Simulation summary

Q: What does r²SCAN+SOC give for BaPd2Au [R-3m]?
A: The density of states N(E) averaged over approximately EF ± 0.2 eV is 0.336 states/eV per atom and the average vF is 8.270 10⁵ m/s.

Q: What does HSE06 hybrid DFT give for a neutral iridium vacancy (VIr) (site 1 of 3) in Ir4MgSr2Ge3 [#115] (30-atom supercell, elemental reference states) (remark: doubtful: it includes the strain energy of another functional's geometry)?
A: The energy of formation is 2.08 eV.

Task: estimate the HSE06 hybrid DFT result for neutral antisite antimony on the gallium sublattice (SbGa) in ordered Ga0.25Al0.75As0.5Sb0.5 [#115] (32 atoms/cell).
Answer: calculated largest spacing between adjacent energy levels near the Fermi level 0.423 eV

Task: estimate the HSE06 hybrid DFT result for Zr2HfN [#166].
Answer: calculated Eg 0.00 eV

Task: estimate the DFT (PBEsol) result for Cr3V [#63].
Answer: density of states N(E) averaged over approximately EF ± 0.2 eV 0.547 states/eV per atom

Task: estimate the r²SCAN+rVV10 result for a lead atom occupying a cadmium lattice site (PbCd) in B2 CdYb (substitution level 1/16).
Answer: substitution energy E_sub -0.71 eV

Q: What does PBEsol+D3 give for SrO4Cl2 [Ccce]?
A: The volume is 15.2 A^3/atom.
Experiment gives it a volume of 16.28 Å³/atom (293 K, diffraction).

Q: What does GLLB-SC give for Ge5Si [#12]?
A: The electron band mass is 0.05 m₀.